Cu3Ag3O2 [P1, triclinic] was studied in MACE-MPA-0 (machine-learned potential), where its shear modulus (Hill average) equals 26.80 GPa, its Young's modulus (Hill average) equals 73.91 GPa, its highest zone-centre vibration of the computed cell equals 431.9 cm⁻¹, its energy of mixing from Ag3O and Cu3O in the P-31m structure equals 17.99 meV/atom, its Poisson's ratio (Hill average) equals 0.379 and its longitudinal speed of sound in a polycrystal equals 4.033 km/s.
antiperovskite Sc3AlC [Pm-3m, cubic] was studied in DFT (LDA), where its density of states within about 0.2 eV of the Fermi level equals 0.276 states/eV per atom.
Mg4RhCu [I422, tetragonal] (sheared by +4.5% between the [110] and [001] axes) was studied in revTPSS, where its density of states within about 0.2 eV of the Fermi level equals 0.253 states/eV per atom.
half-Heusler ZrCoBi (under uniaxial strain of +1% in the [110] direction) was studied in DFT-r2SCAN, where its volume equals 19.8 Å³ per atom.
Cu2GeSTe2 [Imm2] (+1.5% uniaxial strain along [001]) was studied in DFT-r2SCAN (remark: without LO-TO splitting), where its top optical phonon equals 279 cm⁻¹.
Ca2NI [P6_3/mmc, hexagonal] (+1% equibiaxial strain in (10-10)) was studied in DFT-HSE06, where its computed smallest direct gap equals 3.414 eV.
Within rev-vdW-DF2, IrTeI [P3m1] is found to have a bulk modulus of 35 GPa.
Within DFT (LDA), LuZrPd2Sb2 [P-3m1, trigonal] is found to have an energy of formation of -0.83 eV per atom.
Sn4Ge3Si3 [R3m, rhombohedral] was studied in MS2, where its density of states within about 0.4 eV of the Fermi level equals 0.141 states/eV per atom.
Measurements on Na2TeO4 (Pbcn) find a volume of 13.22 Å³/atom (diffraction). Na2TeO4 [I4/mmm] was studied in MACE-MPA-0 (machine-learned potential), where its volume equals 13.8 Å³ per atom.
Within DFT-r2SCAN, ZnAl6SiN8 [P-42m, tetragonal] (remark: without LO-TO splitting) is found to have a top optical phonon of 866 cm⁻¹.
NbVO5 [Ama2, orthorhombic] was studied in DFT-HSE06, where its bulk modulus equals 62 GPa.